[r2SCAN] hexagonal CoTi₃Zr₃Se₂ [No. 189], Cl-on-Se substitution, doped with 8.33% chlorine: cell length a = 7.155 angstrom, unit-cell edge length c = 3.497 angstrom, ⟨d⟩ from the doped site to its 9 NNs = 2.782 angstrom, relative variation of the volume per atom = -0.316 %
[r2SCAN] tetragonal Al₅AgTi₂ [No. 123], Ge-on-Al substitution (next to 8 Al and 4 Ti), 1 out of 20: cell length a = 4.018 angstrom, unit-cell edge length c = 7.806 angstrom, ⟨d⟩ from the doped site to its 12 NNs = 2.839 angstrom, relative variation of the volume per atom = -0.089 %
[r2SCAN] tetragonal V₂Ti₄C₃N₃ [No. 99]: cell length a = 2.972 angstrom, unit-cell edge length c = 12.79 angstrom
[PBEsol] tetragonal Al₃Fe₄V [No. 123], In-on-Al substitution (site 2 of 2), 1 out of 12: cell length a = 2.847 angstrom, unit-cell edge length c = 11.47 angstrom, ⟨d⟩ from the doped site to its 8 NNs = 2.576 angstrom, relative variation of the volume per atom = 1.869 %
[r2SCAN] Zr2TiIr2In3 [Amm2], Ta substituting for Zr, 1 in 6: cell length a = 3.200 angstrom, b-axis length = 12.91 angstrom, unit-cell edge length c = 7.424 angstrom, ⟨d⟩ from the doped site to its 12 NNs = 2.992 angstrom, relative variation of the volume per atom = -0.934 %
[r2SCAN] SrPtCuGa2 [Cmme], Ge substituting for Ga (5-fold site), 1 in 12: cell length a = 6.210 angstrom, b-axis length = 6.187 angstrom, unit-cell edge length c = 10.04 angstrom, ⟨d⟩ from the doped site to its 5 NNs = 2.452 angstrom, relative variation of the volume per atom = -0.236 %
[r2SCAN] orthorhombic Pd₅Rh [No. 65]: cell length a = 3.892 angstrom, b-axis length = 11.69 angstrom, unit-cell edge length c = 3.881 angstrom, density = 11.94 g/cm3, average nearest-neighbor distance ⟨dNN⟩ = 2.735 angstrom, minimum interatomic distance = 2.731 angstrom
[r2SCAN] hexagonal AuLaSb [No. 194]: cell length a = 4.687 angstrom, unit-cell edge length c = 17.12 angstrom; vs measured: a = 4.638, c = 16.831 Å (YPtAs-type hexagonal, 298 K, synchrotron powder XRD)
[PBEsol] tetragonal Fe₈V₄Y [No. 139], Mn-on-vanadium substitution, 1 out of 8 (remark: doubtful): cell length a = 8.254 angstrom, unit-cell edge length c = 4.654 angstrom, ⟨d⟩ from the doped site to its 14 NNs = 2.636 angstrom, relative variation of the volume per atom = -0.833 %
[PBEsol] triclinic ordered PbS₀.₆₂₅Se₀.₃₇₅ [No. 2], Te-on-Se substitution (site 1 of 2), 1 out of 6: cell length a = 4.242 angstrom, b-axis length = 9.498 angstrom, unit-cell edge length c = 11.23 angstrom, ⟨d⟩ from the doped site to its 6 NNs = 3.139 angstrom, relative variation of the volume per atom = 1.078 %
[r2SCAN] orthorhombic TaSc₁₀Ge₅ [No. 38], intermediate defect pair: cell length a = 11.78 angstrom, b-axis length = 13.92 angstrom, unit-cell edge length c = 7.972 angstrom, minimum Ta–Ta separation = 4.183 angstrom
[r2SCAN] cubic TaZrK₂O₆ [No. 225], Nb-on-Zr substitution, 1 out of 4: cell length a = 8.139 angstrom, ⟨d⟩ from the doped site to its 6 NNs = 2.021 angstrom, relative variation of the volume per atom = -1.267 %
[r2SCAN] monoclinic ordered In₀.₅Ga₀.₂₅Al₀.₂₅P [No. 7]: cell length a = 6.979 angstrom, b-axis length = 8.038 angstrom, unit-cell edge length c = 6.954 angstrom
[r2SCAN+D3(BJ)] monoclinic AsSe₂ [No. 12]: cell length a = 15.68 angstrom, b-axis length = 3.849 angstrom, unit-cell edge length c = 12.02 angstrom, density = 5.216 g/cm3, average nearest-neighbor distance ⟨dNN⟩ = 2.382 angstrom, conventional unit-cell parameter β = 125.2 deg
[r2SCAN] tetragonal GaCuMg₄ [No. 97], Cd-on-Mg substitution, 1 out of 16: cell length a = 6.656 angstrom, unit-cell edge length c = 5.095 angstrom, ⟨d⟩ from the doped site to its 15 NNs = 3.189 angstrom, relative variation of the volume per atom = -0.321 %
[r2SCAN] rhombohedral Zn₅Mg₂STe₆ [No. 160]: cell length a = 4.317 angstrom, unit-cell edge length c = 74.36 angstrom